Computed values

monoclinic hafnium oxide [P21/c], at 4 GPa | PBEsol | Θ_D (elastic) 477.0 K [measured: HfO2 (P21/c) at ambient pressure: Debye temperature = 484 K (polycrystal, from elastic constants, from sonic-resonance elastic moduli)]
Sr2SnO2SeS [Cm], +0.5% biaxial strain in the (100) plane | PBEsol | average volume per atom 20.4 Å3/atom
hexagonal La2O3 [P-3m1] | BEEF-vdW | average volume per atom 16.8 Å3/atom [measured: La2O3 (Ia-3): volume = 18.62 Å³/atom (diffraction)]
orthorhombic WAlO4 [Cmmm], under biaxial strain of +1% in the (001) plane | PET-OMAD-S (machine-learned potential) | minimum optical phonon frequency ω_min at the Γ point (imaginary modes negative) 147.8 1/cm